PBEsol run on AlB2-type HfB2 in P6/mmm finished: unit-cell edge length a = 3.130 Å, c-axis lattice parameter = 3.456 Å, ρ = 11.33 g/cm3, average nearest-neighbour interatomic distance = 2.038 Å, mean bond length at the Hf site for 12-fold coordination = 2.500 Å; vs experimental value: a = 3.14, c = 3.48 Å (powder), density 11.2 g/cm³ (hexagonal, theoretical density)
PBEsol run on WS2, neutral vacancy on the W sublattice in a sheet, 36 atoms per supercell finished: ionization potential = 5.57 eV
LDA run on tetragonal Ni2B in I4/mcm, #140 (remark: doubtful: it includes the strain energy of another functional's geometry) finished: ΔH_f = -0.34 eV per atom; vs experimental value: formation enthalpy -63.8 kJ/mol (tetragonal, 298 K)
PBE run on orthorhombic ordered Ba0.5Ca0.5Al2 in Pmmm, #47, neutral Al antisite on the Ca site, 24-atom cell, chemical potentials of the pure elements finished: E_form = 1.81 eV